{"compound": "lithium tetrahydridoborate", "space_group": "Cc", "method": "r2SCAN", "bulk modulus [GPa]": 19, "shear modulus [GPa]": 10, "Young's modulus [GPa]": 25, "observed": "LiBH4 (Pnma): bulk modulus 14.5 GPa"}
{"compound": "wolframite-type MnReO4", "space_group": "P2/c", "method": "r2SCAN+U", "energy of formation [eV per atom]": -1.92}